{"compound": "Ga1 Si1 Ta1 Zn1", "space_group": "I-4m2", "method": "rMS-RPBEl", "atomic volume [Å^3/atom]": 15}
{"compound": "InGaBi2", "space_group": "P-4m2", "method": "PET-OMAD-S (machine-learned potential)", "atomic volume [Å^3/atom]": 35}
{"compound": "In3Bi2", "space_group": "C2/m", "method": "DFT-PBEsol", "atomic volume [Å^3/atom]": 31}
{"compound": "Pb2CGe", "space_group": "P3m1", "method": "DFT-r2SCAN", "atomic volume [Å^3/atom]": 25}
{"compound": "As1 Cu3 Se2 Te2", "space_group": "C2", "method": "DFT-HSE06", "atomic volume [Å^3/atom]": 24}
{"compound": "ordered CdSe0.25Te0.75", "space_group": "Cmmm", "method": "DFT (LDA)", "atomic volume [Å^3/atom]": 25}
{"compound": "Ni6 Ta1 V1", "space_group": "Cmmm", "method": "DFT-PBEsol", "atomic volume [Å^3/atom]": 11}
{"compound": "BaPb3O4", "space_group": "I4mm", "system": "+1.5% uniaxial strain along [100]", "method": "SevenNet-0 (machine-learned potential)", "atomic volume [Å^3/atom]": 21}
{"compound": "chalcopyrite AgTlSe2", "method": "DFT-r2SCAN", "atomic volume [Å^3/atom]": 29, "lab value": "AgTlSe2 (P-31m): volume 28.01 Å³/atom (diffraction)"}
{"compound": "Al1 Ga1 S1 Se1 Te1", "space_group": "P1", "method": "DFT-PBEsol", "atomic volume [Å^3/atom]": 26}
{"compound": "CoNi3Cu2Sn2", "space_group": "Fmmm", "system": "at 1.5 GPa", "method": "DFT-PBEsol", "atomic volume [Å^3/atom]": 13}
{"compound": "Bi1 Nb1 Os1", "space_group": "F-43m", "method": "DFT (LDA)", "atomic volume [Å^3/atom]": 20}
{"compound": "Ag1 Cu1 In2 Te4", "space_group": "I-42m", "method": "DFT (LDA)", "atomic volume [Å^3/atom]": 30}
{"compound": "As3 Ga1 In3 Sb1", "space_group": "Pmm2", "method": "MACE-MPA-0 (machine-learned potential)", "atomic volume [Å^3/atom]": 30}
{"compound": "Fe1 Ga1 Si1", "space_group": "F-43m", "method": "PET-OMat-S (machine-learned potential)", "atomic volume [Å^3/atom]": 14}
{"compound": "Ga2O3 (gallia)", "space_group": "C2/m", "method": "PET-OMat-S (machine-learned potential)", "atomic volume [Å^3/atom]": 12}